{"formula": "VWGe4", "sg": "No. 123", "xc": "PBEsol", "V/N [Å³/atom]": 14.6}
{"formula": "ordered In0.5Ga0.5N", "sg": "No. 122", "xc": "LDA", "V/N [Å³/atom]": 13.1}
{"formula": "B3 aluminum arsenide", "xc": "HSE06@PBE", "theoretical band gap [eV]": 2.09, "experiment": "band gap = 2.2 eV (0 K)"}
{"formula": "B3 beryllium telluride", "xc": "SCAN", "V/N [Å³/atom]": 22.4}
{"formula": "Ta3W3Al2", "sg": "No. 155", "xc": "PET-OMAD-S (machine-learned potential)", "remark": "without LO-TO splitting", "highest-frequency Γ mode without LO–TO splitting [cm-1]": 313}
{"formula": "AuPd2InSn2", "sg": "No. 164", "xc": "PBEsol", "lowest optical-branch frequency at the BZ center (negative for an imaginary mode) [cm-1]": 47.32}
{"formula": "ZB gallium arsenide", "case": "+2.4% uniaxial strain along [110]", "xc": "PBEsol", "remark": "without LO-TO splitting", "highest-frequency Γ mode without LO–TO splitting [cm-1]": 263, "experiment": "unstrained GaAs (F-43m): highest zone-centre phonon = 269 cm⁻¹ (far-infrared ellipsometry)"}
{"formula": "half-Heusler ScNiSb", "sg": "No. 216", "xc": "PBEsol", "theoretical band gap [eV]": 0.26, "experiment": "band gap = 0.38 eV (Arrhenius fit of resistivity)"}